DFT results

Compound & Symmetry & System & Functional & Remark & Result & experimental value \\
\hline
Pt$_2$NiAgCo$_8$ & P2/m, #10 & +2% strain applied along the [010] axis & DFT-HSE06 & - & net moment 1.5 μB/atom & - \\
Co$_2$Pt$_3$Ni$_2$ & I4mm, #107 & +2.4% strain applied along the [110] axis & DFT-r2SCAN & - & lattice constant a 2.701 Å; lattice constant c 24.77 Å; density 15.09 g/cm³; mean distance to the nearest neighbour 2.525 Å; longest distance from Co to its first shell of neighbours 2.701 Å & - \\
cubic TiS$_2$ & - & -0.8% strain applied along the [001] axis & PET-MAD-S 1.6 (machine-learned potential) & - & energy relative to the unstrained cell 0.271 meV/atom; uniaxial stress, positive in tension -0.543 GPa & - \\
ordered SnCdSe$_{0.25}$S$_{0.25}$Te$_{1.5}$ & P$\bar{1}$, #2 & - & WC & - & density of states within about 0.4 eV of the Fermi level 0.191 states/eV per atom & - \\
La8As2Sb2SeS3 & C2/m & - & DFT-r2SCAN & - & density 5.939 g/cm³; mean distance to the nearest neighbour 3.043 Å; lattice constant a 15.00 Å; lattice constant b 8.742 Å; lattice constant c 8.707 Å; β of the conventional cell 124.6 ° & - \\
Zr$_4$AsSe$_5$ & C2/m, #12 & - & DFT-PBEsol & - & lowest optical phonon at the zone centre (negative if imaginary) 63.74 cm⁻¹ & - \\
ordered Mg$_{0.5}$Cd$_{0.25}$Hg$_{0.25}$Se & I$\bar{4}$2m, #121 & - & HSEsol & - & calculated band gap 1.9 eV & - \\
CaYCo$_2$Si & Imm2, #44 & - & DFT-PBEsol & - & volume 17 Å³/atom & - \\
C17H15NO4 & P1 & at 4.5 GPa & DD-RSH-CAM & - & calculated band gap 4.4 eV & - \\
CrSi2 & P4/mmm & - & DFT-PBEsol & not the ground state & volume 13 Å³/atom & CrSi2 (P6422): volume = 12.02 Å³/atom (diffraction) \\
ordered In$_{0.375}$Ga$_{0.5}$Al$_{0.125}$N & Pm, #6 & - & TASK & - & calculated smallest direct gap 1.728 eV & - \\
SbAlO$_3$ & Cm, #8 & fixed SbGaO$_3$ cell & DSH & - & calculated band gap 4.8 eV & - \\
BiO2 & C2/c & -1.5% biaxial strain in the (100) plane & DFT-HSE06 & - & volume 14 Å³/atom & unstrained BiO2 (C2/c): volume = 13.98 Å³/atom (diffraction) \\
SnPt$_3$S$_8$ & C2/m, #12 & -1.2% biaxial strain parallel to (100) & DFT (LDA) & doubtful & hole mass (harmonic mean over directions) 0.905 m_e & - \\
K4WO5 & I4 & - & DFT-PBEsol & - & lowest optical phonon at the zone centre (negative if imaginary) 74.69 cm⁻¹; mean electronic relative permittivity 3.004; long-wavelength refractive index (mean over directions) 1.733; birefringence (extraordinary less ordinary index) -0.109 & - \\
InGa6P7 & I-4m2 & +1% biaxial strain in the (110) plane & PET-OMat-S (machine-learned potential) & - & volume 22 Å³/atom & - \\
PdPtSi$_2$ & P4mm, #99 & - & DFT (LDA) & without LO-TO splitting & top optical phonon 379 cm-1 & - \\
C$_9$H$_{10}$P$_2$ & P2$_1$, #4 & - & DFT (LDA) & doubtful & mean electron mass 4.95 m_e & - \\
Ga$_2$Al$_4$Sb$_5$As & Cm, #8 & - & DFT (LDA) & doubtful: it includes the strain energy of another functional's geometry & energy of formation -0.2 eV/atom & - \\
C$_{22}$H$_{15}$Cl$_2$O$_6$P & P1, #1 & - & MGGAC & doubtful & mean electron mass 4.61 m_e & - \\
CrSnO$_2$ & P6$_3$/mmc, #194 & ++−− spin pattern & DFT-PBEsol & - & largest spin moment on one atom 2.831 μB; energy relative to the parallel start 1.796 meV per Cr atom; density of states within about 0.4 eV of the Fermi level 0.182 states/eV per atom & - \\
RuCo2NiSi2 & P3m1 & - & PET-OMat-S (machine-learned potential) & - & elastic constant C44 56.68 GPa; Poisson's ratio (Hill average) 0.396; longitudinal speed of sound in a polycrystal 5.997 km/s; transverse speed of sound in a polycrystal 2.487 km/s; elastic Debye temperature 372.4 K & - \\
UNa2F8 & I4/mmm & under biaxial strain of +2.4% in the (001) plane & DFT-HSE06 & - & volume 16 Å³/atom & - \\
Sc$_3$Co$_4$Si$_4$ & Immm, #71 & - & PET-OMat-S (machine-learned potential) & - & energy of formation -0.8 eV/atom & - \\
PuAl$_2$ & Fd$\bar{3}$m, #227 & - & WC & not the ground state; doubtful: the average over energy may be far from the value at the Fermi level itself, and can even change the other way & density of states within about 0.2 eV of the Fermi level 1.892 states/eV per atom & - \\
AuSbTe$_2$ & Cmmm, #65 & - & DFT-PBEsol & - & calculated band gap 0.0 eV & - \\
Cd$_4$BeSTe$_4$ & R3m, #160 & - & DFT-PBEsol & - & volume 30 Å³/atom & - \\
MnFe$_2$Co$_4$Pt$_2$ & P3m1, #156 & +1% biaxial strain parallel to (0001) & MACE-MPA-0 (machine-learned potential) & - & energy relative to the unstrained cell 2.543 meV/atom; mean in-plane stress, positive in tension 3.117 GPa & - \\
RuCo$_6$Ag$_3$ & P3m1, #156 & - & DFT (LDA) & - & density of states within about 0.2 eV of the Fermi level 0.872 states/eV per atom; spin polarisation near the Fermi level -33.74 %; largest spin moment on one atom 1.611 μB & - \\
BaHfN$_2$ & P4/nmm, #129 & - & DFT-HSE06 & doubtful: two programs disagree under PBEsol & calculated band gap 2.3 eV & band gap = 2.17 eV (polycrystal, optical absorption edge) \\
SnGe3S2TeSe & Cm & at 1.5 GPa & DFT-PBEsol & - & volume 22 Å³/atom & - \\
LaNi2In & Amm2 & - & SevenNet-l3i5 (machine-learned potential) & - & volume 19 Å³/atom & - \\